{"formula": "Mg4HgS5", "sg": "R3m", "xc": "r²SCAN+rVV10", "V/N [Å³ per atom]": 23.1}
{"formula": "RbB6", "sg": "Pm-3m, #221", "xc": "Meep, on r²SCAN", "WGP extinction ratio at 365 nm [dB]": 7.9, "365 nm transmittance as a wire-grid polarizer [%]": 75}
{"formula": "Pb3MoO6", "sg": "C2/c, #15", "xc": "DD-RSH-CAM with spin-orbit coupling", "theoretical band gap [eV]": 3.60}
{"formula": "Ni2Ru (013) surface", "sg": "Immm, #71", "xc": "r2SCAN", "surface energy [J m-2]": 2.24}
{"formula": "Mg6SiO8", "sg": "Fm-3m, #225", "xc": "evGW0 from r²SCAN", "smallest direct gap from eigenvalue self-consistent GW0 [eV]": 8.77}
{"formula": "Cu3Au-type VPt3 (111) surface", "xc": "r2SCAN", "work function [eV]": 5.15}
{"formula": "VMo", "sg": "Cmmm, #65", "xc": "r2SCAN", "bulk modulus [GPa]": 234}
{"formula": "PrZrIr", "sg": "Pnma", "xc": "r2SCAN", "formation energy from the elements [eV/atom]": -0.71}
{"formula": "half-Heusler ZrPtSn (111) surface", "xc": "r2SCAN", "surface energy [J m-2]": 1.71}
{"formula": "CdAlSbS", "sg": "R3m, #160", "xc": "AMSET without the carriers' screening of phonons (r²SCAN's bands fitted to HSE06's, with spin-orbit coupling)", "relative contribution of polar optical phonons to electron scattering in the pure crystal at 900 K [%]": 97, "n-type power factor anisotropy at 900 K (AMSET, best-axis peak over worst-axis value at the same doping)": 1.4, "(S²σ)_max along the best-performing axis (n-type, T = 900 K, AMSET) [μW/(cm K²)]": 9.0, "electrical conductivity σ calculated with AMSET for 10¹⁹ cm⁻³ electron doping at 900 K [S/cm]": 102, "AMSET carrier mobility at an n-type doping level of 10¹⁹ cm⁻³ and T = 900 K [cm²/(V s)]": 64}
{"formula": "NaSb3O4Cl2", "sg": "Amm2, #38", "xc": "strained cells' stresses (r²SCAN+rVV10)", "longitudinal modulus M passed to AMSET [GPa]": 105}
{"formula": "B-type Y2O3", "observed": "Y2O3 (Ia-3): thermal conductivity = 12.72 W/(m K) (300 K), thermal conductivity = 12.8 W/(m K) (295 K)", "xc": "HSE06", "HSE06 lattice thermal conductivity in the a direction at 300 K from the phonon BTE [W/m-K]": 4.28, "phononic thermal conductivity κph parallel to the crystallographic b axis at 300 K from the BTE at the HSE06 level [W/m-K]": 5.29, "BTE-predicted c-direction phonon thermal conductivity κph at 300 K in HSE06 [W/m-K]": 3.96, "Λ at κ_cum/κL = 0.5 (HSE06 phonon BTE, 300 K) [nm]": 31.8, "directionally averaged lattice thermal conductivity κL of the isotopically pure crystal at 300 K from the HSE06 phonon BTE [W/m-K]": 4.52, "4ph share of heat-carrying phonon scattering at T = 300 K in HSE06 [%]": 10}
{"formula": "Sr(N3)2", "sg": "Fddd, #70", "xc": "HSE06", "theoretical direct band gap [eV]": 5.00, "theoretical SOC-corrected band gap [eV]": 4.96}
{"formula": "FeV2O6", "sg": "C2/c, #15", "xc": "r²SCAN+U", "remark": "without scattering by spins", "a-axis lattice thermal conductivity κ_lat at 300 K (r2SCAN+U, phonon BTE) [W/m-K]": 2.18, "lattice thermal conductivity along the b axis at 300 K (BTE, r2SCAN+U) [W/m-K]": 1.98, "κph ∥ c (300 K, BTE, r2SCAN with Hubbard U) [W/m-K]": 3.16, "r2SCAN+U Boltzmann-transport lattice thermal conductivity κl along the highest-κ direction at 300 K [W/m-K]": 3.17, "orientation-averaged κph at 300 K with all elements monoisotopic (Boltzmann transport, r2SCAN with a Hubbard U correction) [W/m-K]": 2.37}
{"formula": "ScOsGe", "sg": "P-62m, #189", "xc": "r2SCAN", "magnetic moment [Bohr magnetons per atom]": 0.00}
{"formula": "Ti4CO5", "sg": "C2/m, #12", "xc": "r2SCAN", "formation energy from the elements [eV/atom]": -2.77}
{"formula": "Pd4Ge", "sg": "P-1", "xc": "r2SCAN", "theoretical density [g cm⁻³]": 11.08, "energy above the lowest-energy combination of other phases [meV per atom]": 25, "cohesive energy per atom [eV/atom]": 4.39, "DOS at EF [per eV per atom]": 0.47}
{"formula": "Li2Si3O7", "sg": "Pbcm", "xc": "r2SCAN", "magnetic moment [Bohr magnetons per atom]": 0.00}
{"formula": "Sc3InS6", "sg": "R3", "xc": "HSE06", "theoretical direct band gap [eV]": 2.85, "theoretical density [g cm⁻³]": 3.43, "energy above the lowest-energy combination of other phases [meV per atom]": 49}
{"formula": "calcite-type GaBO3", "xc": "strained cells' levels (r²SCAN, without spin-orbit coupling)", "deformation potential Ξ of the conduction band [eV]": 12.4}
{"formula": "NiAsO3", "sg": "P-31m", "case": "temperature: 300", "xc": "r²SCAN+U", "remark": "without scattering by spins", "r2SCAN+U Boltzmann-transport lattice thermal conductivity κl along the highest-κ direction at 300 K [W/m-K]": 21.24, "orientation-averaged κph at 300 K with all elements monoisotopic (Boltzmann transport, r2SCAN with a Hubbard U correction) [W/m-K]": 19.24, "a-axis lattice thermal conductivity κ_lat at 300 K (r2SCAN+U, phonon BTE) [W/m-K]": 21.24, "lattice thermal conductivity along the b axis at 300 K (BTE, r2SCAN+U) [W/m-K]": 21.24, "κph ∥ c (300 K, BTE, r2SCAN with Hubbard U) [W/m-K]": 14.75}
{"formula": "NbMo6 (10-11) surface", "sg": "R-3m, #166", "xc": "r2SCAN", "surface energy [J m-2]": 3.23}
{"formula": "Mg5Te4S", "sg": "I-4m2, #119", "xc": "Boltzmann equation in r²SCAN+rVV10", "wave-like tunneling fraction of the lattice thermal conductivity at 300 K from the Boltzmann transport equation with r2SCAN [%]": 1.29, "highest-to-lowest directional ratio of lattice thermal conductivity κl at 300 K obtained by solving the BTE with r2SCAN force constants": 1.54, "lattice thermal conductivity along the least conductive direction at 300 K (dispersion-corrected r2SCAN) [W/m-K]": 5.59, "⟨Γ/ω⟩ (phonon BTE, r2SCAN, 300 K) [%]": 0.91, "r2SCAN BTE lattice thermal conductivity at 300 K, averaged over x, y and z [W/m-K]": 7.62}
{"formula": "Na2O", "sg": "Fm-3m", "case": "(111) surface", "xc": "r2SCAN", "surface energy [J m-2]": 0.42}